LiAlS2(11-20) surface (space group R3m) (11.3 Å film) was studied in HSE06 hybrid DFT, where its EA equals 3.4 eV.
A neutral vacancy on the Te sublattice (v_Te) (site 3 of 3) in V2SeTe3 (space group P3m1) (24-atom cell, from the pure elements) was studied in PBE+D3(BJ), where its energy of formation equals 1.6 eV.
Within r2SCAN meta-GGA, TiAl (space group P4/nmm) is found to have an a-axis length of 2.831 angstrom, a length of lattice vector c of 8.145 angstrom, a D_calc of 3.807 g/cm³, an average nearest-neighbor distance of 2.830 angstrom and a shortest interatomic contact of 2.828 angstrom. Measurements on TiAl (P4/mmm) find a density of 3.8 g/cm³ (stoichiometric binary).
Rh2O3(II)-type Al2O3(010) surface (9.6 Å film) was studied in MACE-MPA-0 (machine-learned potential), where its specific surface energy equals 1.9 J/m2. In the lab, Al2O3 (phase not stated) shows a mean surface energy of 0.905 J/m² (polycrystal).
A neutral vacancy on the Al sublattice (VAl) in GaAlO3 (space group R32) (40-atom cell) was studied in DFT (PBE), where its mean outward relaxation of the nearest neighbours around the defect equals 0.188 angstrom and its displacement d_max of the most displaced host atom equals 0.242 angstrom.
Within DFT (PBE), Fe6AsP2 (space group P-6) is found to have a total magnetic moment per atom of 1.0 μ_B/atom.
Na2CuInP2(001) surface (space group P-4m2) (14.2 Å film) was studied in DFT (PBE), where its VBM depth below vacuum equals 2.2 eV.
Within DFT (PBEsol), W2MoSi6 (space group C2/m) is found to have a mean atomic volume of 13 Å^3/atom.
Ga at the Si position (GaSi) (site 2 of 5) in Si5C3Ge2 (space group Cm) (1 in 15) was studied in DFT (PBEsol), where its a-axis length equals 5.709 angstrom, its b equals 3.296 angstrom, its length of lattice vector c equals 14.81 angstrom, its average bond length at the dopant site (3 nearest neighbors) equals 2.086 angstrom and its atomic volume change ΔΩ/Ω0 equals 1.518 %.
Within optB88-vdW, Re at the Mo position (ReMo) in NbMoS4 (space group P-6m2) (under +3% of biaxial strain in the (0001) plane, 1 in 4) is found to have a DOS near EF (about ±0.4 eV) of 0.463 states/eV per atom.
β-Pd2As(10-10) surface (17.3 Å film) was studied in DFT (PBEsol), where its DOS near EF (about ±0.2 eV) equals 0.468 states/eV per atom.
MgMn6Sn6 (space group P6/mmm) was studied in DFT (PBEsol), where its DOS near EF (about ±0.4 eV) equals 0.610 states/eV per atom, its near-EF spin polarization equals -29.24 % and its highest spin magnetic moment among all atomic sites equals 2.291 μB. In experiments on MgMn6Sn6 (P6/mmm), the ordered moment is 2.32 μB (powder, for Mn, 2 K, neutron diffraction).
Within DFT (PBEsol), Ge6SiC (space group P3m1) is found to have a computed energy gap of 0.0 eV.
Within DFT-LDA, PbGe7 (space group P3m1) is found to have a DOS near EF (about ±0.4 eV) of 0.130 states/eV per atom.
AuAgI2(11-20) surface (space group R3m) (6.8 Å film) was studied in DFT (PBEsol) (remark: doubtful: the cells may differ in a second way, such as a distortion that only some of them made, so their differences needn't come from the stated change), where its EA equals 3.9 eV.
hexagonal FeGe(10-10) surface (15.6 Å film) was studied in r2SCAN meta-GGA (remark: doubtful), where its work function equals 4.5 eV.